With PET-OMat-S (machine-learned potential), we obtain for cubic VNiSi (F-43m) (remark: without LO-TO splitting) a highest Γ-point phonon frequency of 334 cm^-1. Calculations on Zn2SnGeO6 (R3) with DFT (PBE) yield a cell length a of 5.211 Å, a unit-cell parameter c of 13.75 Å, a mass density of 6.442 g/cm³ and a mean NN distance of 1.967 Å. Calculations on CaCu5-type lanthanum pentanickel ((0001) plane strained biaxially by +0.8%) with DFT (PBEsol) yield a net magnetic moment μ of 0.2 Bohr magnetons per atom. With EAM (force field), we obtain for Ni (Fm-3m) (-0.8% uniaxial strain along [001]) a mean atomic volume of 11 Å³ per atom. When unstrained Ni (Fm-3m) is measured, the volume is 10.94 Å³/atom (293 K, diffraction). Calculations on an ultrathin sheet of W2Se3S (biaxially strained in plane by +2.4%) with GFN1-xTB (tight binding) (remark: doubtful) yield a directionally averaged hole effective mass (harmonic mean) of 1.430 m_e. Calculations on monoclinic FeIrPtNi (P2/m) with DFT (PBEsol) (remark: not the ground state) yield a calculated bandgap of 0.0 eV. With DFT (PBEsol), we obtain for rutile (titania) (uniaxial strain ∥ [100]: +1%) a calculated bandgap of 1.8 eV. Measurements on unstrained TiO2 (rutile, P42/mnm) find a band gap of 3.0 eV (direct). With DFT (PBE), we obtain for monoclinic Co3Pd (C2/m) a net magnetic moment μ of 1.4 Bohr magnetons per atom.